How well do first-principles methods describe Rb2HgB9Se9 (P-1)?

Volume
- lab: 23.40 Å³/atom (diffraction)
- calculated, r²SCAN: 24.51 Å³/atom